DFT results

DFT-PBEsol predicts that Be12Pt intermetallic (space group I4/mmm) ([001] axis strained uniaxially by +2.25%) has a theoretical band gap of 0.00 eV. PBE+D3(BJ) gives SnSiO3 (space group Cm) (remark: doubtful: so small a gap may close between the k-points) a theoretical band gap of 0.02 eV. HSE06@PBE predicts that an ultrathin sheet of PdPtSe2S2 (+2.25% uniaxial strain along the shortest lattice vector, other dimensions fixed) has a theoretical band gap of 1.95 eV. DFT-HSE06 predicts that Sc2InAlN4 (space group P4/mmm) has a theoretical band gap of 1.99 eV. RPBE gives ordered WGe0.5Si1.5 (space group C2/m) (uniaxial strain ∥ [100]: +1.5%, transverse dimensions constant) a theoretical band gap of 0.00 eV. DFT-PBE gives Rb2AgInCl6 double perovskite a theoretical band gap of 0.88 eV. HSE06@PBE predicts that K4CdP2 (potassium cadmium phosphide) (space group R-3m) ([0001] axis strained uniaxially by +2%) has a theoretical band gap of 1.60 eV. HSE06@PBE predicts that ordered Ge0.5Si0.5O2 (space group P2_1) (+1.6% (001) biaxial strain) has a theoretical band gap of 6.07 eV. vdW-DF-cx predicts that Mg3Zn4S3Se4 (space group Imm2) (-1.5% (001) biaxial strain) has a theoretical band gap of 1.94 eV. DFT-PBE predicts that an ultrathin sheet of ScSbSeSTe (in-plane εxx = εyy = +1%) has a theoretical band gap of 1.41 eV. DFT-r2SCAN predicts that Cd3Zn3STe5 (space group P3m1) (at the lattice parameters of Hg3Zn3STe5) has a theoretical band gap of 0.88 eV. LAK predicts that LaLuF6 (lanthanum lutetium fluoride) (space group P2/m) has a theoretical band gap of 7.16 eV. DFT (LDA) gives ordered Ba0.5Sr0.5HfO3 (space group P4/mmm) ([110], [001] shear strain component = +3.6%) a theoretical band gap of 3.45 eV. In experiments on WO3 (monoclinic), the band gap is 2.6 eV (approximate value). GW (G0W0@PBE) gives WO3 (space group Pm-3m) a theoretical band gap of 0.89 eV. GW (G0W0@PBE) gives CdBeSSe (space group Pmm2) a theoretical band gap of 2.56 eV. In experiments on unstrained RbI (Fm-3m), the optical gap is 5.7 eV (lowest absorption peak). GW (G0W0@PBE) gives CsCl-type rubidium iodide (space group Pm-3m) (+2% (001) biaxial strain) a theoretical band gap of 5.40 eV. Experimentally, SrTiO3 (Pm-3m) has a band gap of 3.2 eV (cubic perovskite). GW (G0W0@PBE) gives cubic SrTiO3 (space group Pm-3m) a theoretical band gap of 3.31 eV. Experimentally, ZrO2 (Fm-3m) has a band gap of 5.8 eV (cubic fluorite, indirect). DFT-HSE06 gives cubic zirconia (space group Fm-3m) a theoretical band gap of 5.09 eV. DFT-HSE06 gives silver cobalt oxide (AgCoO2) (space group R-3m) a theoretical band gap of 2.67 eV. HSE06@PBE gives indium niobate (InNbO4) (space group I4_1md) (under 15 GPa) a theoretical band gap of 4.44 eV. Measurements on unstrained SiO2 (amorphous) find a band gap of 8.9 eV (approximate). WC predicts that orthorhombic tridymite (SiO2) (space group C2221) (-2.4% biaxial strain in the (100) plane) has a theoretical band gap of 5.81 eV. PBE0 gives hafnium germanate (HfGeO4) (space group I-4m2) (under 6 GPa) a theoretical band gap of 5.67 eV. As measured, Nb2SC (Tm2SC type) has a band gap of 0 eV (a metal, no gap). PW91 predicts that Nb2SC (space group Imm2) has a theoretical band gap of 0.00 eV. WC gives ordered Hg0.5Zn0.5S0.5Te0.5 (space group P3m1) (under 1.5 GPa) a theoretical band gap of 0.00 eV.